DFT results

DFT (r2SCAN) gives LiYS2 (space group R-3m, No. 166) a mean atomic volume of 20 A^3/atom.
In the lab, Sc2Si2O7 (C2/m) shows a linear thermal expansion coefficient of 5.37 10⁻⁶/K (ceramic, 298 to 1723 K). r2SCAN, quasi-harmonic to first order predicts that thortveitite-type Sc2Si2O7 has a mean linear thermal expansion coefficient at room temperature from r2SCAN of 2.6 10⁻⁶/K, a r2SCAN average linear TEC in the range 300–1000 K of 4.0 10⁻⁶/K, an average Grüneisen parameter at room temperature (r2SCAN) of 0.55 and an α_V B_T (300 K, r²SCAN) of 1.31 MPa/K.
hybrid DFT (HSE06) predicts that LiGaSi2As4 (space group I-42m) has a computed minimum direct band gap of 1.20 eV, a crystallographic density D_x of 4.19 g/cm^3 and a ΔE vs. competing phases of 58 meV/atom.
hybrid DFT (HSE06) gives MgAl2Ti3O10 (space group Amm2, No. 38) a computed minimum direct band gap of 4.52 eV.
HSE06 with spin-orbit coupling where it matters, over all directions gives AlSiS (space group R-3m) a m_e* of 0.59 m0.
r2SCAN+U gives Sr2AgCu2V3O12 (space group C2/c) a bulk modulus B_0 of 97 GPa.
r2SCAN+rVV10 predicts that the ordered Mg0.25Cd0.75Sb2(311) surface (space group C222, No. 21) has an E_surf of 0.5 J/m².
r2SCAN+rVV10 predicts that the ordered In0.5Ga0.5N(102) surface (space group I-42d, No. 122) has an E_surf of 1.9 J/m².
DFT (r2SCAN) gives the (321) surface of Nb6RhAl (space group Pm-3) an E_vac − E_F of 3.8 eV.
hybrid DFT (HSE06) gives AgZnBeAlSe4 (space group I-4, No. 82) a computed bandgap energy of 2.6 eV.
When InS (Pnnm) is measured, the band gap is 1.9 eV (single crystal, 300 K, optical measurements). When InS (orthorhombic, Pnnm) is measured, the smallest direct gap is 2.58 eV (single crystal, 10 K, optical absorption). hybrid DFT (HSE06) predicts that InS (space group P6_3/mmc, No. 194) has a computed minimum direct band gap of 1.63 eV and a computed band gap with SOC of 1.63 eV.
r2SCAN+rVV10 predicts that the SrMg2As2(10-11) surface (space group P-3m1, No. 164) has an ionization potential of 4.0 eV.